The (11$\bar{2}$0) facet of In$_{2}$GaAl$_{2}$As$_{5}$ (space group #160) (4.1 Å thin film) was studied in PBEsol, where its computed min. direct gap equals 1.793 eV.

Within HSE06@PBE, the (110) facet of GaP (7.7 Å thin film) is found to have a computed min. direct gap of 2.559 eV. In the lab, bulk GaP (F-43m) shows a smallest direct gap of 2.9 eV (300 K).

The (11$\bar{2}$0) facet of CdHgTe$_{2}$ (space group #160) (9.2 Å thin film) was studied in HSE06, where its computed min. direct gap equals 1.645 eV.

Within HSEsol, the (010) surface of Al3InP2Sb2 (space group Cm) (10.6 Å film) is found to have a computed min. direct gap of 1.593 eV.

The (10$\bar{1}$1) facet of Li$_{6}$TeO$_{6}$ (space group #148) (15.0 Å thin film) was studied in HSE06@PBE, where its computed min. direct gap equals 4.360 eV.

Within r2SCAN+rVV10, wurtzite GaSb (space group P63mc) is found to have a computed min. direct gap of 0.384 eV. In experiments on GaSb (P63mc), the band gap is 0.84 eV (nanostructure, monochromated valence EELS onset).

Within HSE03, the (11$\bar{2}$0) facet of Pb$_{2}$SnS$_{2}$Te (space group #156) (4.3 Å thin film) is found to have a computed min. direct gap of 1.881 eV.

A nanosheet of Sn$_{3}$SSe$_{5}$ (space group #157) (1L) was studied in rev-vdW-DF2, where its computed min. direct gap equals 1.125 eV. Experimentally, bulk Sn3SSe5 (alloy, P-3m1) has an optical gap of 1.41 eV (300 K, piezoreflectance).

A nanosheet of AlCl3 (space group C2/m) (4-layer slab) was studied in HSE06@PBE, where its computed min. direct gap equals 6.805 eV.

The (11-20) surface of Al2PAs (space group R3m) (4.0 Å film) was studied in HSEsol, where its computed min. direct gap equals 2.905 eV.

Within PBE, the (100) facet of Si$_{2}$C (space group #44) (6.5 Å thin film) is found to have a computed min. direct gap of 0.541 eV.

Within r2SCAN+D3(BJ)-ATM, the (110) facet of chalcopyrite AgInSe$_{2}$ (space group #122) (10.7 Å thin film) is found to have a computed min. direct gap of 1.346 eV. Measurements on bulk AgInSe2 (chalcopyrite, I-42d) find a band gap of 1.24 eV (300 K).

A sheet of Ga2SeS (space group P3m1) (1 layer) was studied in HSE06@PBE, where its computed min. direct gap equals 3.200 eV.

Within HSE06@PBE, the (110) facet of LiMgAs (space group #216) (11.0 Å thin film) is found to have a computed min. direct gap of 2.061 eV.

The (11$\bar{2}$0) facet of Ca$_{4}$Sb$_{2}$Se (space group #187) (5.0 Å thin film) was studied in HSE06, where its computed min. direct gap equals 1.251 eV.

Within PBEsol, the (111) surface of diamond cubic Si (space group Fd-3m) (12.6 Å film, hydrogen-capped) is found to have a computed min. direct gap of 1.657 eV. As measured, bulk Si (Fd-3m) has a smallest direct gap of 3.3 eV (298 K).

Lu$_{2}$O$_{3}$ (space group #164) was studied in HSE06@PBE, where its computed min. direct gap equals 6.094 eV. Experimentally, Lu2O3 (Ia-3) has a band gap of 5.5 eV (optical edge).

The (11$\bar{2}$0) facet of KSrCO$_{3}$F (space group #187) (5.2 Å thin film) was studied in r2SCAN+D3(BJ)-ATM, where its computed min. direct gap equals 4.249 eV. As measured, bulk KSrCO3F (P-6m2) has an optical gap of 6.36 eV (single crystal, UV transmission cut-off wavelength).

Within r2SCAN, MoSeTe (space group #164) is found to have a computed min. direct gap of 1.376 eV.

A sheet of SnBiSbTe4 (space group R3m) (1 layer) was studied in rVV10, where its computed min. direct gap equals 0.834 eV.

The (100) facet of Ga$_{2}$AlAs$_{3}$ (space group #44) (4.0 Å thin film) was studied in HSE06@PBE, where its computed min. direct gap equals 2.628 eV.

The (110) surface of MgV2O6 (space group C2/m) (6.5 Å film) was studied in PBEsol, where its computed min. direct gap equals 2.533 eV.

A sheet of WMoS3Se (space group Cm) (2 layers) was studied in PBE+D3(BJ), where its computed min. direct gap equals 1.379 eV.

The (0001) facet of alpha-quartz GeO$_{2}$ (space group #152) (5.8 Å thin film) was studied in HSEsol, where its computed min. direct gap equals 3.452 eV. In experiments on bulk GeO2 (hexagonal, quartz type, P3121), the band gap is 6.6 eV.

A (110) thin film of CdS (roughly 15 Å in thickness, outermost S sites occupied by Se) was studied in HSE06@PBE, where its computed min. direct gap equals 2.007 eV.

A nanosheet of GeSb$_{2}$Se$_{2}$Te$_{2}$ (space group #160) (2-layer-thick film) was studied in HSE06 (remark: doubtful: the gap is so narrow that the bands may be crossed or inverted), where its computed min. direct gap equals 0.208 eV.

Within MS2, the (100) facet of FeTeSe (space group #31) (7.5 Å thin film) (remark: doubtful) is found to have a computed min. direct gap of 0.307 eV.

LiNbO3-type MgSiO$_{3}$ was studied in PBE, where its computed min. direct gap equals 5.107 eV. In the lab, MgSiO3 (enstatite, Pbca) shows a band gap of 8.8 eV (300 K, normal-incidence specular reflectance).

Within PBE0@PBE, the (111) facet of Mg$_{3}$P$_{2}$ (space group #224) (7.0 Å thin film) is found to have a computed min. direct gap of 2.792 eV. Experiment gives bulk Mg3P2 (Ia-3) a band gap of 1.6 eV (approximate value).

Within PBEsol, a (110) thin film of InAs (thickness ≈ 13 Å) is found to have a computed min. direct gap of 0.538 eV.

A (001) thin film of SiO$_{2}$ (thickness ≈ 9 Å) was studied in HSEsol, where its computed min. direct gap equals 5.228 eV.

The (11-20) surface of LaY2LuO6 (space group P3m1) (7.4 Å film) was studied in HSE06@PBE, where its computed min. direct gap equals 4.397 eV.